Calculated properties

## trigonal Cd6S3Se2Te [P31m, #157]
r2SCAN results
remark: doubtful: it includes the strain energy of another functional's geometry
E_form: -0.7 eV per atom

## rhombohedral CdCl2 (cadmium chloride) [R-3m, #166], 2D sheet, 2 layers
rev-vdW-DF2 results
EA: 4.5 eV

## trigonal MoSeTe [P3m1, #156], 2D sheet, 2 layers
rev-vdW-DF2 results
EA: 3.8 eV

## GeO2, (0001) slab, about 10 Å thick, with S for the outermost O
PBE results
average distance from each atom to its closest neighbor: 1.892 Å
vertical height h between the lowest and highest atoms: 8.209 Å
substituent–host NN distance in the slab: 2.162 Å

## rutile O2Sn [P42/mnm, #136], (100) surface, 7.2 Å film
HSE06@PBE results
calculated lowest direct band-gap energy E_dir: 3.375 eV
experiment: bulk O2Sn (tetragonal, P42/mnm): band gap = 3.6 eV

## BaAu2PbO4 [C2/m], (010) surface, 9.5 Å film
MACE-MPA-0 (machine-learned potential) results
E_surf: 0.3 J m⁻²

## LiMgPdSn-type CoFeSiV, (110) surface, 6.0 Å film
PBE results
magnetic moment per atom: 0.2 μB per atom

## zinc blende CdTe, neutral cadmium-on-tellurium antisite defect (Cd_Te), 32-atom cell
LDA results
remark: doubtful: the moment doesn't fit the electron count, so bands are partly filled on this k-mesh
calculated largest eigenvalue gap in the neighborhood of the Fermi level: 0.906 eV
calculated E_gap (HOMO-LUMO): 0.000 eV
experiment: undoped CdTe (F-43m): band gap = 1.51 eV (single crystal, 300 K, optical absorption)

## rhombohedral N2SiZn [R3m, #160], germanium replacing silicon (Ge_Si), 1 in 7
PBEsol results
ΔE_sub: 1.9 eV

## ZrTiSi4 [F222], (110) surface, 4.3 Å film
PBEsol results
remark: doubtful: the cells may differ in a second way, such as a distortion that only some of them made, so their differences needn't come from the stated change
N(E) within ~0.2 eV of EF: 0.475 states/eV per atom

## SnPtS2Te2 [P3m1]
PBE+D3(BJ) results
cell parameter a: 3.900 Å
c-axis lattice parameter: 10.44 Å
density: 7.643 g/cc
average distance from each atom to its closest neighbor: 2.661 Å
average bond length from Te to its 3 closest atoms: 2.763 Å

## 1T-HfS2 [P-3m1, #164], 2D sheet, 5 layers
HSE06@PBE results
calculated energy gap: 1.9 eV
experiment: bulk HfS2 (P-3m1): band gap = 1.9 eV